Simulation summary

| Compound | Symmetry | Case | Functional | Remark | Result | experiment |
|---|---|---|---|---|---|---|
| perovskite NdLuO3 | - | - | hybrid DFT (HSE06) | 4f moments left out | total magnetic moment per atom 0.00 μ_B/atom | - |
| CsSb2S4 | P-1 | - | hybrid DFT (HSE06) | - | computed direct gap E_g^dir 2.32 eV; computed E_g (with SOC) 1.92 eV | band gap = 2.05 eV (experimental gap quoted from McCarthy and Kanatzidis) |
| wurtzite-stannite Cu2MgSiS4 | - | - | an optimally tuned hybrid with spin-orbit coupling | - | computed bandgap energy 3.44 eV | band gap = 3.2 eV (orthorhombic) |
| Ti4CO5 | C2/m | (100) surface, slab: large | DFT (r2SCAN) | - | energy of hydrogen adsorption with the regularized-restored SCAN (r²SCAN) functional 0.055 eV | - |
| NdSbSe | P4/nmm | - | r²SCAN+rVV10 | - | enthalpy of formation -1.65 eV per atom | - |
| Cd2SeS | P3m1 | - | HSE06 with spin-orbit coupling where it matters, averaged at 300 K, over all directions | - | average effective mass of holes with the HSE06 hybrid functional 0.65 m0 | - |
| zinc-blende cadmium selenide | F-43m | - | a fit to the RPA's screening (on r²SCAN's bands) | - | screening parameter μ 1.17 Å⁻¹ | - |
| Cu2Ga2Te3S | C2 | (101) surface plane | RPBE | - | adsorption energy of atomic carbon at the GGA-RPBE level 4.39 eV | - |